{"formula": "In2PSb", "sg": "#115", "xc": "GGA-PBE", "bulk modulus [GPa]": 46}
{"formula": "barium calcium lead selenide BaCa2PbSe", "sg": "#123", "xc": "WC", "bulk modulus [GPa]": 33}
{"formula": "Ta2SiGe", "sg": "#25", "xc": "PET-OMAD-S (machine-learned potential)", "bulk modulus [GPa]": 177}
{"formula": "cadmium beryllium selenide CdBe4Se5", "sg": "#119", "xc": "GGA-PBE", "bulk modulus [GPa]": 68}
{"formula": "W-Nb-Mo compound WNbMo2", "sg": "#10", "xc": "PET-OMAD-S (machine-learned potential)", "bulk modulus [GPa]": 242}
{"formula": "2H-WS2", "sg": "P63/mmc", "xc": "GFN1-xTB (tight binding)", "remark": "doubtful: it relaxed to a cell whose proportions differ from the given one's by over 8%", "bulk modulus [GPa]": 63, "experiment": "bulk modulus 61 GPa"}
{"formula": "BaZn2CTe", "sg": "#156", "xc": "GGA-PBE", "bulk modulus [GPa]": 50}
{"formula": "Zr2FeCu3", "sg": "R-3m", "xc": "EAM (force field)", "bulk modulus [GPa]": 147}
{"formula": "gallium yttrium nitride GaYN2", "sg": "#160", "xc": "PET-OMat-S (machine-learned potential)", "bulk modulus [GPa]": 114}
{"formula": "magnesium silicon nitride (MgSiN2)", "sg": "#156", "xc": "GGA-PBE", "bulk modulus [GPa]": 148, "experiment": "MgSiN2 (Pna21): bulk modulus 184 GPa (powder)"}
{"formula": "Cr4CN3", "sg": "Pm-3m", "case": "at 7.5 GPa", "xc": "GGA-PBEsol", "bulk modulus [GPa]": 333}
{"formula": "Pt-Ag compound PtAg2", "sg": "#225", "xc": "r2SCAN meta-GGA", "remark": "doubtful: differences from other cells or methods may come from unequal k-meshes, smearings or other settings", "bulk modulus [GPa]": 106}
{"formula": "InGaS2", "sg": "R3m", "xc": "PBE+D3(BJ)", "bulk modulus [GPa]": 31}
{"formula": "SnSi2N4", "sg": "#74", "xc": "GFN1-xTB (tight binding)", "bulk modulus [GPa]": 215}
{"formula": "yttrium aluminum gallium oxide Y2AlGaO6", "sg": "#146", "xc": "MACE-MPA-0 (machine-learned potential)", "bulk modulus [GPa]": 164}
{"formula": "CuPt-ordered Ga2PAs", "sg": "R3m", "case": "on the lattice of Al2PAs", "xc": "GGA-PBE", "bulk modulus [GPa]": 70}
{"formula": "yttrium scandium nitride YScN2", "sg": "#123", "xc": "GGA-PBE", "bulk modulus [GPa]": 174}
{"formula": "PdPt3", "sg": "Pm-3m", "xc": "r2SCAN meta-GGA", "bulk modulus [GPa]": 252}
{"formula": "scandium indium nitride Sc3In2N5", "sg": "#166", "xc": "MACE-MPA-0+D3(BJ) (machine-learned potential)", "bulk modulus [GPa]": 192}
{"formula": "L12 Pt3Sn", "sg": "#221", "xc": "CHGNet 0.3.0 (machine-learned potential)", "bulk modulus [GPa]": 231}
{"formula": "calcium titanate (CaTiO3)", "sg": "#221", "case": "in the SrTiO3 lattice", "xc": "r2SCAN meta-GGA", "bulk modulus [GPa]": 162, "experiment": "unstrained CaTiO3 (orthorhombic perovskite, Pnma): bulk modulus 170.9 GPa (single crystal, single-crystal XRD equation of state)"}
{"formula": "L12 Pt3Pb", "sg": "Pm-3m", "xc": "GGA-PBEsol", "bulk modulus [GPa]": 205}
{"formula": "δ′-NbN", "sg": "P63/mmc", "xc": "GGA-PBE", "bulk modulus [GPa]": 316, "experiment": "NbN (hexagonal epsilon-NbN, P63/mmc): bulk modulus 373.3 GPa (ceramic, 300 K, ultrasonic interferometry)"}
{"formula": "zinc blende cadmium telluride", "xc": "r2SCAN+D4", "bulk modulus [GPa]": 42, "experiment": "bulk modulus 42.1 GPa"}